When MgY$_2$Te$_4$ (P$\bar{6}$m2) is calculated with r²SCAN, the atomic volume is 40 Å3/atom.

When Ge5C3 (P-43m) is calculated with PBEsol, the atomic volume is 14 Å3/atom.

When monoclinic NaOH (P2$_1$/m) (+0.75% biaxial strain in the (010) plane) is calculated with PBEsol, the atomic volume is 10 Å3/atom. Measurements on unstrained NaOH (P21/m) find a volume of 10.98 Å³/atom (diffraction).

We ran PET-OMAD-S (machine-learned potential) on MgCo$_6$P$_4$ (P$\bar{6}$m2) (-1% uniaxial strain along [0001]) and found that its atomic volume is 11 Å3/atom. When unstrained MgCo6P4 (P-6m2) is measured, the volume is 11.62 Å³/atom (diffraction).

We ran rigid-ion Morse (force field) on ordered MnZr$_{0.5}$Ti$_{0.5}$O$_3$ (R3) (+0.5% uniaxial strain along [1-100]) and found that its atomic volume is 12 Å3/atom.

When WSSe (P$\bar{6}$m2) (at 1 GPa) is calculated with optB88-vdW, the atomic volume is 19 Å3/atom.

We ran SevenNet-l3i5 (machine-learned potential) on ordered Hf$_{0.5}$Ti$_{0.5}$Si$_{0.75}$Ge$_{0.25}$ (Pm) and found that its atomic volume is 16 Å3/atom.

We ran PBEsol on TiMoN$_2$ (P$\bar{6}$m2) and found that its atomic volume is 10 Å3/atom.

We ran rigid-ion Morse (force field) on Mg$_2$TiGeO$_6$ (R3) (-2% biaxial strain in the (0001) plane) and found that its atomic volume is 10 Å3/atom.

We ran PBEsol on HfNb$_3$Si$_3$Ge (Pm) and found that its atomic volume is 16 Å3/atom.

When CdSn$_4$SeTe$_4$ (I4mm) is calculated with PBE, the atomic volume is 31 Å3/atom.

We ran PBEsol on ordered FeSn$_{0.5}$Si$_{0.5}$ (P$\bar{6}$m2) (at 6 GPa) and found that its atomic volume is 14 Å3/atom.

We ran r²SCAN on MgCdAl4O8 (F-43m) and found that its atomic volume is 10 Å3/atom.

When Ge$_2$BiSb$_3$Te$_8$ (C222) is calculated with PET-MAD-S 1.6 (machine-learned potential), the atomic volume is 32 Å3/atom.

When PbS (I4/mmm) is calculated with rev-vdW-DF2, the atomic volume is 26 Å3/atom. In experiments on PbS (Fm-3m), the volume is 25.86 Å³/atom (120 K, diffraction).

We ran MEAM (force field) on Fe$_4$Co$_3$Ni (Cmmm) (-1% biaxial strain in the (001) plane) and found that its atomic volume is 11 Å3/atom.

When zinc-blende AlAs (-1% biaxial strain in the (001) plane) is calculated with PBE, the atomic volume is 23 Å3/atom. In the lab, unstrained AlAs (F-43m) shows a volume of 22.67 Å³/atom (diffraction).

When NbWV$_2$O$_8$ (P2/m) (+1% uniaxial strain along [100]) is calculated with PET-OMat-S (machine-learned potential) (remark: doubtful: it relaxed to a cell whose proportions differ from the given one's by over 8%), the atomic volume is 12 Å3/atom.

When Nb$_4$InC$_3$ (P6$_3$/mmc) (+1.6% uniaxial strain along [0001]) is calculated with r²SCAN, the atomic volume is 14 Å3/atom.

We ran MACE-MPA-0 (machine-learned potential) on SrPI (I4mm) and found that its atomic volume is 33 Å3/atom.

When In$_3$GaAl$_2$Sb$_6$ (P$\bar{4}$m2) (-1% biaxial strain in the (001) plane) is calculated with PBEsol, the atomic volume is 31 Å3/atom.

We ran PET-OMat-S (machine-learned potential) on HfVO$_4$ (P2$_1$) (+2% biaxial strain in the (010) plane) and found that its atomic volume is 12 Å3/atom.

When ZrSn3S8 (R-3m) (+0.8% uniaxial strain along [0001]) is calculated with PBE, the atomic volume is 25 Å3/atom.

We ran MACE-MPA-0 (machine-learned potential) on CdCuO$_2$ (R3m) (+1% uniaxial strain along [0001]) and found that its atomic volume is 14 Å3/atom.

When ZnTa2O6 (C2/m) is calculated with CHGNet 0.3.0+D3(BJ) (machine-learned potential), the atomic volume is 12 Å3/atom. In experiments on ZnTa2O6 (Pbcn), the volume is 11.32 Å³/atom (diffraction).

We ran CHGNet 0.3.0 (machine-learned potential) on L10 PdFe (P4/mmm) (remark: doubtful: it relaxed to a cell whose proportions differ from the given one's by over 8%) and found that its atomic volume is 14 Å3/atom.

When ordered Sr$_{0.5}$Ca$_{0.5}$SnO$_3$ (P4/mmm) is calculated with MACE-MPA-0 (machine-learned potential), the atomic volume is 14 Å3/atom.

We ran PET-OMat-S (machine-learned potential) on SnGeSi (C2/m) and found that its atomic volume is 26 Å3/atom.

We ran MACE-MPA-0 (machine-learned potential) on AuCoPtSn (F$\bar{4}$3m) and found that its atomic volume is 17 Å3/atom.

When zinc-blende ZnSe (+1% uniaxial strain along [111]) is calculated with PBEsol, the atomic volume is 23 Å3/atom. Experiment gives unstrained ZnSe (F-43m) a volume of 22.55 Å³/atom (diffraction).

When LaScAl2O6 (Fm-3m) is calculated with PET-OMat-S (machine-learned potential), the atomic volume is 10 Å3/atom.

We ran PW91 on Mg3Sb2 (P-3m1) (-2% biaxial strain in the (10-10) plane) and found that its atomic volume is 26 Å3/atom. As measured, unstrained Mg3Sb2 (P-3m1) has a volume of 26.18 Å³/atom (diffraction).